Within mBJ, ScAl3O6 [Cm] (+3.6% biaxial strain in the (100) plane) is found to have a reciprocal of the direction-averaged inverse hole effective mass of 5.491 mₑ. intermetallic FeCo₆Pt [P4/mmm] was studied in PET-OMat-S (machine-learned potential), where its stiffness matrix element C44 equals 122.8 GPa, its Hill-averaged Poisson ratio equals 0.243, its v_L (polycrystal) equals 4.866 km s⁻¹, its transverse sound velocity v_t of the polycrystalline aggregate equals 2.834 km s⁻¹ and its Debye temperature derived from elastic moduli equals 413.3 K. the vanadium oxide VO₂ [I4/mmm] was studied in GGA-PBE, where its cell parameter a equals 8.465 angstrom, its c equals 3.793 angstrom, its crystallographic density D_x equals 4.054 g/cm³, its ⟨d_NN⟩ equals 1.827 angstrom and its smallest separation between any vanadium atom and another atom equals 1.767 angstrom. Experiment gives VO2 (P21/c) a density of 4.65 g/cm³. the strontium germanide Sr₂Ge [P6₃/mmc] was studied in GGA-PBEsol, where its cell volume per atom equals 31 Å^3/atom. As measured, Sr2Ge (Pnma) has a volume of 33.67 Å³/atom (diffraction). Within GGA-PBEsol, Si₃GeO₈ [R3̄] (biaxial ε_∥ = +1.5%, (0001) plane) is found to have an average electron effective mass of 0.37 mₑ. the nickel thallium aluminum nitride Ni₆TlAlN₂ [P4/mmm] was studied in GGA-PBEsol, where its D(E) averaged from about 0.2 eV below to about 0.2 eV above E_F equals 0.552 states/eV per atom. rock salt HfN was studied in GGA-PBEsol, where its cell volume per atom equals 11 Å^3/atom. Experimentally, it has a volume of 11.53 Å³/atom (diffraction). Within SevenNet-0 (machine-learned potential), the strontium zirconium niobium oxide Sr₂ZrNbO₆ [P4/mmm] is found to have a stiffness matrix element C44 of 53.45 GPa, a Hill-averaged Poisson ratio of 0.302, a v_L (polycrystal) of 6.898 km s⁻¹, a transverse sound velocity v_t of the polycrystalline aggregate of 3.671 km s⁻¹ and a Debye temperature derived from elastic moduli of 503.6 K. intermetallic TiMoCo₄ [P6̄m2] ([0001], [11̄00] shear strain component = +1.2%) was studied in EAM (force field), where its elastic strain energy equals 0.273 meV per atom and its shearing stress equals 0.541 GPa. MnP-type NiSi (-0.5% uniaxial strain parallel to [010]) was studied in GGA-PBEsol, where its calculated energy gap equals 0.0 eV. In the lab, unstrained NiSi (Pnma) shows a band gap of 0 eV (metallic, no gap). Within MEAM (force field), AlN [Fm-3m] is found to have a modulus of rigidity (Hill average) of 214.8 GPa, an isotropic Young's modulus in the Voigt–Reuss–Hill (VRH) scheme of 511.8 GPa, a stiffness matrix element C11 of 479.0 GPa, a stiffness matrix element C12 of 175.2 GPa and a stiffness matrix element C44 of 270.9 GPa. Experiment gives AlN (P63mc) a shear modulus of 127 GPa (ceramic, hot pressed, 1% porosity). Experiment gives AlN (hexagonal, P63mc) a Young's modulus of 310 GPa. LiAsSe2 [R-3m] was studied in PBEsol+D3(BJ), where its cell volume per atom equals 19 Å^3/atom. Experimentally, LiAsSe2 (Cc) has a volume of 21.74 Å³/atom (100 K, diffraction).